crystal; space group; case; functional; remark; result; measured
Cu2Sb-type MnAlGe; P4/nmm; -; LDA; -; "density of states within about 0.2 eV of the Fermi energy 0.581 states/eV per atom; spin polarization near the Fermi level -15.45 %; largest local magnetic moment (spin contribution) 2.175 Bohr magnetons"; ordered moment = 1.4 μB (powder, for Mn, neutron diffraction)
TaGaTe4; P2/m, No. 10; 2D sheet, N = 2 layers; LDA; -; density of states within about 0.2 eV of the Fermi energy 0.428 states/eV per atom; -
TaS2; R-3m; -; LDA; -; "density of states within about 0.2 eV of the Fermi energy 0.484 states/eV per atom; average electron speed at the Fermi level 5.352 10⁵ m/s"; -
ordered In0.75Ga0.25Te; P-1, No. 2; -; r²SCAN; -; density of states within about 0.2 eV of the Fermi energy 0.415 states/eV per atom; -
SnCuNiCo; P21/m, No. 11; (010) surface plane, thickness t = 8.6 Å; PBE; -; "density of states within about 0.2 eV of the Fermi energy 0.982 states/eV per atom; spin polarization near the Fermi level -51.60 %; largest local magnetic moment (spin contribution) 1.536 Bohr magnetons"; -
Nb2CN; Pmmn, No. 59; (010) surface plane, thickness t = 8.8 Å; PBEsol; doubtful; density of states within about 0.2 eV of the Fermi energy 0.379 states/eV per atom; -
NiFeB2; Pmn21, No. 31; (010) surface plane, thickness t = 10.2 Å; PBEsol; doubtful; density of states within about 0.2 eV of the Fermi energy 0.725 states/eV per atom; -
VO2; -; (100)-oriented film, ≈11 Å thick, O → Se substitution at the outermost O sites; PBE; -; "density of states within about 0.2 eV of the Fermi energy 0.439 states/eV per atom; spin polarization near the Fermi level 75.06 %; largest local magnetic moment (spin contribution) 1.249 Bohr magnetons"; -